First-principles data

According to rVV10, CaLaIrPt [Amm2, #38] (remark: doubtful: it includes the strain energy of another functional's geometry) has an E_f of -0.77 eV/atom.
According to GLLB-SC, ordered Al0.5Ga1.5O3 [R3, #146] has a reciprocal of the direction-averaged inverse hole effective mass of 1.686 m0.
According to PBEsol+DMFT, Pd3TeSe5 [R3, #146] has a max. long-lived d moment (PM state) of 0.041 μB, a largest instantaneous d-electron local moment of 0.932 μB and a quasiparticle mass renormalization of 1.033.
At the DFT (PBEsol) level, Lu2NbVO8 [C2, #5] (pressurized to 4.5 GPa) shows a threshold energy for strong absorption (10 per micrometer) of 3.076 eV, a 589 nm reflectivity of 20.32 %, a refractive index at a wavelength of 589 nm of 2.642, an extinction coefficient k at 589 nm of 0.000 and a refractive index at a wavelength of 193 nm of 2.238.
According to HSE06 hybrid DFT, Sr3Tl [P4/mmm, #123] has an E_f of -0.25 eV/atom.
At the r2SCAN+SOC level, rhombohedral LaNiO3 shows a volume per atom of 11.1 Å³ per atom. In experiments on LaNiO3 (R-3c), the volume is 11.30 Å³/atom (diffraction).
At the HSE06 hybrid DFT level, Be3HgZn3Te7 [R3m, #160] shows a crystallographic density Dx of 5.806 g/cm^3, a mean nearest-neighbor separation of 2.533 Å, a unit-cell edge length a of 4.225 Å, a c of 73.11 Å and a Te-site bond distance averaged over the first neighbor shell of 2.581 Å.
According to HSE06 hybrid DFT, tetragonal AIS (+2.25% (001) biaxial strain) has a calculated minimum direct band gap of 1.538 eV. As measured, unstrained AgInS2 (chalcopyrite, I-42d) has a band gap of 1.87 eV (direct).
According to r2SCAN meta-GGA, NbRu4Mo [C2/m, #12] has a volume per atom of 14.8 Å³ per atom.
According to PET-OMat-S (machine-learned potential), Zr2VSi2 [P4/mbm, #127] has an arithmetic mean of the Voigt and Reuss shear moduli of 94.02 GPa, an E_VRH of 231.1 GPa, an elastic constant C11 of 248.3 GPa, an elastic constant C12 of 100.7 GPa, an elastic constant C13 of 90.12 GPa and an elastic constant C33 of 224.3 GPa.
At the DFT (PBEsol) level, Mg2MnN3 [P-1, #2] (remark: doubtful: the gap is so narrow that the bands may be crossed or inverted) shows a calculated minimum direct band gap of 0.181 eV.
According to HSE06+BSE, Sr2Al2O5 [Immm, #71] has a lowest direct exciton binding energy of 1.000 eV and a refractive index at 589 nm including excitonic effects of 1.722.